Computed values

At the PET-MAD-S 1.6 (machine-learned potential) level, monoclinic GaAlSb2 in Cm, #8 (remark: without LO-TO splitting) shows a highest Γ-point phonon frequency of 327 cm⁻¹.
Experimentally, LiCl (Fm-3m) has a highest zone-centre phonon of 201 cm⁻¹ (film, far-infrared transmission). According to PET-MAD-S 1.6 (machine-learned potential), rock-salt LiCl in Fm-3m (-1% uniaxial strain along [111]) (remark: without LO-TO splitting) has a highest Γ-point phonon frequency of 194 cm⁻¹.
According to MACE-MPA-0 (machine-learned potential), hexagonal PbReO3 in P6_3mc, #186 (remark: doubtful: it relaxed to a cell whose proportions differ from the given one's by over 8%; without LO-TO splitting) has a highest Γ-point phonon frequency of 609 cm⁻¹.
At the PET-OMat-S (machine-learned potential) level, Co3SeSi2S in R3m (remark: without LO-TO splitting) shows a highest Γ-point phonon frequency of 469 cm⁻¹.